Calculated properties

| Compound | Symmetry | Case | Functional | Remark | Result | observed |
|---|---|---|---|---|---|---|
| Sc$_4$CoCu$_3$ intermetallic | No. 123 | -3.6% biaxial strain in the (001) plane | GGA-PBEsol | - | lattice constant a 3.048 Å; lattice constant c 13.45 Å; density 5.707 g/cm³; mean distance to the nearest neighbour 2.716 Å; shortest distance from Co to its first shell of neighbours 2.652 Å; longest distance from Co to its first shell of neighbours 2.652 Å | - |
| Mn$_4$Co$_3$Ni intermetallic | No. 139 | - | rVV10 | - | lowest optical phonon at the zone centre (negative if imaginary) 190.7 cm⁻¹ | - |
| KO (potassium peroxide) | No. 64 | -1.5% uniaxial strain along [100] | PET-MAD-S 1.6+D3(BJ) (machine-learned potential) | - | volume 18.2 Å³/atom | unstrained KO (Cmce): volume 19.10 Å³/atom (diffraction) |
| C16H20Te2 | P-1 | - | r2SCAN+rVV10 | - | calculated band gap 2.21 eV | - |
| Ti$_2$NbCrC$_3$ (titanium niobium chromium carbide) | No. 8 | on the lattice of Ti2TaNbC3 | r²SCAN | - | density of states within about 0.2 eV of the Fermi level 0.387 states/eV per atom; spin polarisation near the Fermi level 10.79 %; largest spin moment on one atom 1.962 μB | - |
| Hf4Fe3Co | Pmmm | - | LDA | - | density of states within about 0.2 eV of the Fermi level 0.753 states/eV per atom; largest spin moment on one atom 0.000 μB | - |
| C$_3$H$_{12}$GaN | No. 160 | - | vdW-DF3-opt1 | - | mean electron mass 2.02 m_e | - |
| CaCrO$_4$ (calcium chromate) | No. 74 | - | r2SCANh | - | median energy of the optical transitions 7.091 eV | - |
| MoZn$_5$ intermetallic | No. 189 | - | HISS | - | lowest optical phonon at the zone centre (negative if imaginary) 104.8 cm⁻¹ | - |
| AgFeS2 | P63/mmc | - | GGA-PBEsol | - | spin polarisation near the Fermi level -90.64 %; largest spin moment on one atom 0.899 μB | - |
| NiPdSi | P4/nmm | - | GGA-PBEsol | - | lowest optical phonon at the zone centre (negative if imaginary) 129.8 cm⁻¹; reflectance at 589 nm 51.85 %; refractive index at 589 nm 2.833; extinction coefficient at 589 nm 2.974; refractive index at 193 nm 1.676; extinction coefficient at 193 nm 1.935 | - |
| HgMnSSe | No. 8 | on the lattice of HgZnSSe | PBEsol+DMFT | - | calculated band gap 1.24 eV | - |
| InPbIO$_6$ | No. 149 | - | MACE-MPA-0 (machine-learned potential) | - | lowest optical phonon at the zone centre (negative if imaginary) 67.80 cm⁻¹ | - |
| Mg$_2$ZnCdSeTe$_3$ | No. 6 | - | HSE | - | calculated smallest direct gap 2.292 eV; hole mass (harmonic mean over directions) 0.429 m_e | - |
| Xe | P63/mmc | - | HSE06+BSE | - | binding energy of the lowest direct exciton 1.541 eV; energy of the lowest bright exciton 5.842 eV; refractive index at 589 nm with excitons 1.594 | Xe (solid, Fm-3m): exciton binding energy 1.02 eV (depends on the exciton model applied), refractive index 1.485 (at 589 nm, 80 K) |
| CoPtPdNi$_5$ intermetallic | No. 123 | +1% uniaxial strain along [110], other dimensions held | GGA-PBEsol | - | density of states within about 0.2 eV of the Fermi level 1.423 states/eV per atom; spin polarisation near the Fermi level -69.87 %; largest spin moment on one atom 1.871 μB; energy relative to the unstrained cell 1.240 meV/atom; uniaxial stress, positive in tension 3.599 GPa | - |
| ThBi intermetallic | No. 166 | -2% uniaxial strain along [0001] | GGA-PBEsol | without LO-TO splitting | top optical phonon 143 cm-1 | - |
| Ag$_2$HfTeO$_6$ | No. 146 | - | SevenNet-l3i5 (machine-learned potential) | - | elastic constant C11 160.9 GPa; elastic constant C12 98.68 GPa; elastic constant C13 43.57 GPa; elastic constant C33 77.69 GPa; elastic constant C44 -11.10 GPa | - |
| Cs$_2$KSbF$_6$ | No. 225 | - | GGA-PBEsol | - | volume 21.1 Å³/atom | - |
| Al$_3$CdBi intermetallic | No. 11 | - | AM05 | - | calculated band gap 0.00 eV | - |
| TaCoGe$_2$ (tantalum cobalt germanide) | No. 129 | on the lattice of HfCoGe2 | r²SCAN | - | mean distance to the nearest neighbour 2.550 Å; mean distance from the Ta site to its 12 nearest neighbours 2.862 Å | - |
| LaRu2Zn2C | P4/mmm | - | PBEsol+DMFT | - | largest lasting moment of a d shell in the paramagnet 0.070 μB; largest instantaneous moment of a d shell 1.468 μB; mass enhancement of the quasiparticles 1.084 | - |
| LaSn intermetallic | No. 63 | +3% shear strain between [100] and [010] | GGA-PBEsol | - | density of states within about 0.2 eV of the Fermi level 0.836 states/eV per atom; mean Fermi velocity 3.222 10⁵ m/s; energy relative to the unstrained cell 2.270 meV/atom; shear stress 0.782 GPa | - |
| MnFe$_2$Pt$_2$Co$_5$ intermetallic | No. 99 | - | GGA-PBEsol | - | density of states within about 0.2 eV of the Fermi level 0.960 states/eV per atom; spin polarisation near the Fermi level -18.08 % | - |